{"formula": "Ba4Sr2AlGaO2", "sg": "I4/mmm", "xc": "SevenNet-l3i5 (machine-learned potential)", "B_0 [GPa]": 29}
{"formula": "Pd3Ni3In14", "sg": "R3m", "xc": "DFT (r2SCAN)", "a-axis lattice constant [angstrom]": 13.22, "c lattice constant [angstrom]": 8.085}
{"formula": "Cu2Al", "case": "(001) film, about 11 Å thick, with Sn for the outermost Al", "xc": "WC", "average DOS within approximately ±0.2 eV of the Fermi level [states/eV per atom]": 0.323}
{"formula": "orthorhombic Co2Cu3RhSi6Zr3", "sg": "F222", "xc": "MACE-MPA-0 (machine-learned potential)", "G_Hill [GPa]": 79.56, "VRH Young's modulus [GPa]": 204.9, "highest Γ-point phonon frequency of the simulation cell [1/cm]": 447.0, "mixing energy relative to ZrRhCuSi2 and ZrCoCuSi2 in the I-4m2 structure [meV atom⁻¹]": 2.985, "ν (Hill average)": 0.288, "polycrystalline P-wave velocity [km s⁻¹]": 6.340}
{"formula": "triclinic Sb2SeTe2", "sg": "P-1", "case": "2D sheet, 2 layers", "xc": "HSE06+D3", "electron affinity (EA) [eV]": 4.37}
{"formula": "tetragonal dihafnium silicide", "sg": "I4/mcm", "case": "substitutional silver on the hafnium site, 1 in 16", "xc": "r²SCAN+SOC", "average DOS within approximately ±0.4 eV of the Fermi level [states/eV per atom]": 0.531}
{"formula": "AlCuIrNi", "case": "(110) slab, about 8 Å thick, with Co for the outermost Al", "xc": "DFT (r2SCAN)", "net spin moment [μB per atom]": 0.51}
{"formula": "hexagonal C2CuGaHf4", "sg": "P-6m2", "case": "substitutional zinc on the copper site, 1 in 4", "xc": "DFT-PBEsol", "substitution energy [eV]": -0.38}
{"formula": "trigonal IrPtSr6", "sg": "P-31c", "case": "neutral vacant strontium site, 32-atom cell, from the pure elements", "xc": "MACE-MPA-0 (machine-learned potential)", "defect formation energy [eV]": 2.00}
{"formula": "orthorhombic GeO4Si", "sg": "Pmmm", "case": "substitutional sulfur on the oxygen site (next to 3 Ge), 1 in 32", "xc": "mBEEF", "calculated widest band gap in the vicinity of the Fermi level [eV]": 2.979, "calculated occupied-unoccupied gap [eV]": 2.979}
{"formula": "La2Pt4Al3Sn", "sg": "P-4m2", "case": "Zn substituting for Al (4-fold site), 16.7% Zn", "xc": "hybrid DFT (HSE06)", "average DOS within approximately ±0.4 eV of the Fermi level [states/eV per atom]": 0.443}
{"formula": "Ni3In", "sg": "P63/mmc", "xc": "hybrid DFT (HSE06)", "average DOS within approximately ±0.4 eV of the Fermi level [states/eV per atom]": 0.376, "spin polarization near the Fermi level [%]": -36.58, "maximum site-projected spin moment [Bohr magnetons]": 0.701}
{"formula": "monoclinic C3Ta2Zr", "sg": "C2/c", "xc": "HISS+SOC", "average DOS within approximately ±0.4 eV of the Fermi level [states/eV per atom]": 0.220}
{"formula": "tetragonal Co8In", "sg": "I4/mmm", "case": "(001) surface plane, 5.3 Å film", "xc": "DFT (r2SCAN)", "average DOS within approximately ±0.2 eV of the Fermi level [states/eV per atom]": 0.637, "spin polarization near the Fermi level [%]": -51.09, "maximum site-projected spin moment [Bohr magnetons]": 2.010}
{"formula": "monoclinic Fe3Mn2", "sg": "C2/m", "xc": "MEAM (force field)", "B_0 [GPa]": 157, "experiment": "Fe3Mn2 (alloy, Fm-3m): bulk modulus 123 GPa (293 K, ultrasonic pulse-echo overlap)"}
{"formula": "FrNaH2", "sg": "P4/nmm", "case": "(100) surface, 18.0 Å film", "xc": "MS-PBEl", "electron affinity (EA) [eV]": 0.72}
{"formula": "Pd2SnTi", "case": "(110) slab, about 9 Å thick, with Ni for the outermost Pd", "xc": "MVS", "average DOS within approximately ±0.2 eV of the Fermi level [states/eV per atom]": 0.849}
{"formula": "ZrMn6AlIn3Sn2", "sg": "P-6m2", "xc": "BEEF-vdW", "remark": "doubtful: it includes the strain energy of another functional's geometry", "formation energy per atom [eV per atom]": 0.04}
{"formula": "monoclinic Ba3In2P4", "sg": "C2/c", "case": "substitutional cadmium on the indium site, 1 in 8", "xc": "hybrid DFT (HSE06)", "calculated widest band gap in the vicinity of the Fermi level [eV]": 1.742, "calculated occupied-unoccupied gap [eV]": 0.000}
{"formula": "hexagonal SeTe2Zn3", "sg": "P63mc", "case": "(10-10) surface plane, 3.6 Å film", "xc": "HSE12", "calculated band gap [eV]": 3.14}
{"formula": "trigonal IrLaO6Sb", "sg": "P312", "case": "(11-20) surface plane, 10.6 Å film", "xc": "DFT (r2SCAN)", "ionisation energy [eV]": 5.34}
{"formula": "rhombohedral Al5As2InN4", "sg": "R3", "case": "substitutional boron on the aluminum site (site 2 of 3), 1 in 10", "xc": "MACE-MPA-0 (machine-learned potential)", "substitution energy [eV]": 2.60}
{"formula": "cubic PbTe2", "sg": "Pa-3", "case": "neutral vacant tellurium site, 24-atom cell", "xc": "DFT (r2SCAN)", "mean outward relaxation of the nearest neighbours around the defect [angstrom]": -0.439, "maximum host-atom displacement [angstrom]": 0.439}
{"formula": "pyrite-type iridium oxide", "case": "substitutional fluorine on the oxygen site, 1 in 16", "xc": "SevenNet-0 (machine-learned potential)", "substitution energy [eV]": -0.25}